Calculated properties

AgCrSe2 (space group R3m), +0.5% biaxial strain parallel to (0001); PBE0; largest local spin magnetic moment μ_spin: 3.030 μ_B; vs measured: unstrained AgCrSe2 (layered R3m, ordered Ag): ordered moment 2.58 μB (for Cr, 1.5 K, neutron powder diffraction)
Ta6V3Co3C2 (space group Imm2); PBE; largest local spin magnetic moment μ_spin: 0.180 μ_B
cryolite-type Br6GdNa3; PBE+U; largest local spin magnetic moment μ_spin: 6.860 μ_B
fluorite-type CrO2 (space group Fm-3m); LAK; largest local spin magnetic moment μ_spin: 2.351 μ_B
CoGeMgO4 (space group Imma); r2SCAN; largest local spin magnetic moment μ_spin: 2.427 μ_B
RbYMn2O6 (space group P-6m2); PBE; largest local spin magnetic moment μ_spin: 2.680 μ_B
Cr4B6O15 (space group P1); PBE+U; largest local spin magnetic moment μ_spin: 2.920 μ_B
HfO8Ti2V (space group Pmmm), +3.6% shear deformation between [010] and [001]; HSE06; largest local spin magnetic moment μ_spin: 0.863 μ_B